Computed values

[MACE-MPA-0 (machine-learned potential)] tetragonal Ni6InAs (P4/mmm): incompressibility = 174 GPa
[optB88-vdW] 1T-TiSe2: incompressibility = 37 GPa
[optB88-vdW] fcc Ir (Fm-3m): incompressibility = 342 GPa [measured: bulk modulus = 355 GPa]
[PET-OMat-S (machine-learned potential)] tetragonal FeCo4Ni3 (P-4m2): incompressibility = 182 GPa
[r2SCAN] rock-salt CdTe (Fm-3m): incompressibility = 54 GPa [measured: bulk modulus = 68.7 GPa (6-coordinate, high-pressure phase)]
[LDA] trigonal HgZnS2 (P3m1): incompressibility = 80 GPa
[PBE] InGaAlAs3 (P3m1): incompressibility = 55 GPa
[SevenNet-l3i5 (machine-learned potential)] tetragonal Ba2SnRuO6 (P4/mmm): incompressibility = 146 GPa
[EAM (force field)] rhombohedral WNi (R-3m) (remark: doubtful: the cell is unstable against strain in DFT): incompressibility = 136 GPa
[LDA] Zn4Se3Te (Cm): incompressibility = 66 GPa
[SevenNet-0 (machine-learned potential)] PNbO4 (Cmcm): incompressibility = 104 GPa
[PBE] gray Se: incompressibility = 11 GPa [measured: bulk modulus = 9.1 GPa (hexagonal, 298 K)]